First-principles data

Compound, Symmetry, System, experimental value, Functional, Remark, Highest zone-center phonon frequency [cm-1]
tetragonal lead titanate, "P4mm, tetragonal", "uniaxial ε_[110] = +1.6%, ε_⊥ = 0", "unstrained PbTiO3 (tetragonal perovskite, P4mm): highest zone-centre phonon 626.8 cm⁻¹ (ceramic, 300 K, unpolarised Raman)", PET-OMat-S+D3(BJ) (machine-learned potential), without LO-TO splitting, 678
InGaS2, "P-6m2, hexagonal", -, -, PBE+D3(BJ), without LO-TO splitting, 331